MEAM (force field) run on β-SiC finished: energy relative to the R3m phase = -3.35 meV atom⁻¹
PET-MAD-S 1.6 (machine-learned potential) run on Cl6 Cs2 Ge1 [Fm-3m, cubic], -1.5% biaxial strain in the (001) plane (remark: without LO-TO splitting) finished: highest-frequency Γ mode without LO–TO splitting = 297 cm-1
LDA run on ordered In0.5Al1.5O3 [Cm, monoclinic] (remark: doubtful: it includes the strain energy of another functional's geometry) finished: E_f = -2.96 eV/atom
GGA-PBEsol run on willemite-II Si3N4 [I-43d], at 8 GPa finished: mean atomic volume = 9.3 Å^3/atom [lab value: Si3N4 (P63/m) at ambient pressure: volume = 10.39 Å³/atom (200 K, diffraction)]
PBE0@PBE run on F2 H1 Li1 [R-3m, rhombohedral], +2% biaxial strain in the (0001) plane, other dimensions held finished: computed direct band gap = 10.90 eV
GW (G₀W₀@LDA) run on Hf1 S1 Se1 [P3m1, trigonal], -1.5% biaxial strain in the (0001) plane finished: computed electronic band gap = 0.83 eV
GGA-PBEsol run on beta-Co finished: bulk modulus = 237 GPa [lab value: bulk modulus = 182 GPa (300 K)]
GGA-PBEsol run on Sc4GaN5 [R-3m] finished: G_Hill = 133.8 GPa, isotropic Young's modulus in the Voigt–Reuss–Hill (VRH) scheme = 332.4 GPa, C11 = 424.9 GPa, C12 = 124.8 GPa, C13 = 100.8 GPa
GGA-PBEsol run on O3 Pb1 Zr1 [P4mm, tetragonal] finished: lowest optical phonon frequency at Γ (imaginary shown as negative) = -57.06 cm-1, mean clamped-ion dielectric constant = 6.200 [lab value: O3 Pb1 Zr1 (Pbam): electronic permittivity = 4.8]
AM05 run on ordered Cd0.5Zn0.5Se [P-4m2, tetragonal], +3% biaxial strain in the (001) plane finished: computed direct band gap = 0.755 eV [lab value: unstrained Cd0.5Zn0.5Se (alloy, F-43m): band gap = 2.1 eV (experimental value quoted from Adachi's 2009 compilation)]
PET-OMat-S (machine-learned potential) run on Cd2 Hg1 S2 Se1 [P3m1, trigonal], -2.4% biaxial strain in the (0001) plane, other dimensions held finished: energy difference ΔE with respect to the unstrained lattice = 11.74 meV atom⁻¹, average in-plane stress (tensile positive) = -2.987 GPa
revPBE run on hexagonal WO3 [P6/mmm, hexagonal] finished: bulk modulus = 171 GPa [lab value: WO3 (P21/c): bulk modulus = 27 GPa]
LDA run on S2 Ta1 [Pa-3, cubic] finished: E_f = -0.88 eV/atom [lab value: S2 Ta1 (P63/mmc): formation enthalpy = -354 kJ/mol (powder, Kubaschewski's thermochemical tables)]
GGA-PBE run on carobbiite (KF), at 4 GPa (remark: doubtful) finished: direction-averaged hole mass mh (harmonic mean) = 2.617 m_e
GGA-PBEsol run on VSiC2 [P63mc] finished: density = 3.941 g/cm3, nearest-neighbor distance averaged over all atoms = 1.900 Å, unit cell dimension a = 3.098 Å, lattice constant c = 10.45 Å, average nearest-neighbor distance at the 4-coordinate V site = 1.950 Å
GGA-PBE run on ordered Sn0.125Si0.875C [R3m, rhombohedral], +3% biaxial strain in the (0001) plane, other dimensions held finished: nearest-neighbor distance averaged over all atoms = 1.919 Å, shortest Si nearest-neighbour distance = 1.864 Å, d_max from Si to its first coordination shell = 1.977 Å
EAM (force field) run on ordered W0.25Mo0.75 [Cmmm, orthorhombic], -3% uniaxial strain along [010] finished: energy difference ΔE with respect to the unstrained lattice = 15.09 meV atom⁻¹, uniaxial normal stress (compression negative) = -10.13 GPa
GGA-PBE run on As1 Cl6 Cu1 Rb2 [P-3m1, trigonal] (remark: doubtful: it includes the strain energy of another functional's geometry) finished: E_f = -1.15 eV/atom
GGA-PBEsol run on Ag1 Na1 Se1 [P4/nmm, tetragonal] finished: lowest optical phonon frequency at Γ (imaginary shown as negative) = 38.22 cm-1
r²SCAN run on ordered PbS0.5Se0.5 [P4/mmm, tetragonal], at 3 GPa finished: mean atomic volume = 26.8 Å^3/atom
r²SCAN run on ordered KCd0.5Zn0.5Sb [P-6m2, hexagonal] finished: lowest optical phonon frequency at Γ (imaginary shown as negative) = 29.88 cm-1
HSE06@PBE run on ordered In0.5Al0.5P [P3m1, trigonal] finished: computed electronic band gap = 1.78 eV [lab value: In0.5Al0.5P (alloy, F-43m): smallest direct gap = 2.61 eV (film, 6e+17 carriers per cm³, p-type cladding layer in laser structure, photoreflectance)]
r2SCAN+rVV10 run on CdI2-type HfSe2, at 4 GPa finished: mean atomic volume = 23.0 Å^3/atom
PBE+D3(BJ) run on F4 Pb1 [I4/mmm, tetragonal] finished: lowest optical phonon frequency at Γ (imaginary shown as negative) = 109.8 cm-1, mean clamped-ion dielectric constant = 2.977, direction-averaged n(0) = 1.726